{"formula": "MnI2", "sg": "Pnnm", "xc": "r2SCAN+U+rVV10", "formation energy [eV atom⁻¹]": -0.79, "measured": "MnI2 (P-3m1): formation enthalpy = -59.3 kcal/mol (298 K)"}
{"formula": "AgCd", "sg": "Fd3̄m", "xc": "r²SCAN", "formation energy [eV atom⁻¹]": -0.03, "measured": "AgCd (Pm-3m): formation enthalpy = -18 kJ/mol"}
{"formula": "K₂MoBr₄F₂", "sg": "I4/mmm", "xc": "r2SCAN+rVV10", "formation energy [eV atom⁻¹]": -1.79}
{"formula": "Tl2NiCl5", "sg": "P4/mmm", "xc": "r2SCAN+U", "formation energy [eV atom⁻¹]": -0.93}
{"formula": "uranyl chloride", "sg": "Pnma", "xc": "r²SCAN", "formation energy [eV atom⁻¹]": -2.62, "measured": "formation enthalpy = -302.9 kcal/mol (298 K)"}
{"formula": "calcium hafnate", "sg": "Imma", "xc": "r2SCANh", "formation energy [eV atom⁻¹]": -3.65, "measured": "CaHfO3 (Pnma): formation enthalpy = -425.1 kcal/mol (298 K)"}
{"formula": "LiScPdSi₂", "sg": "I4̄m2", "case": "no spin", "xc": "r²SCAN", "formation energy [eV atom⁻¹]": -0.72}
{"formula": "Li2MgSnS4", "sg": "Pmn21", "xc": "r2SCAN+rVV10", "formation energy [eV atom⁻¹]": -1.22}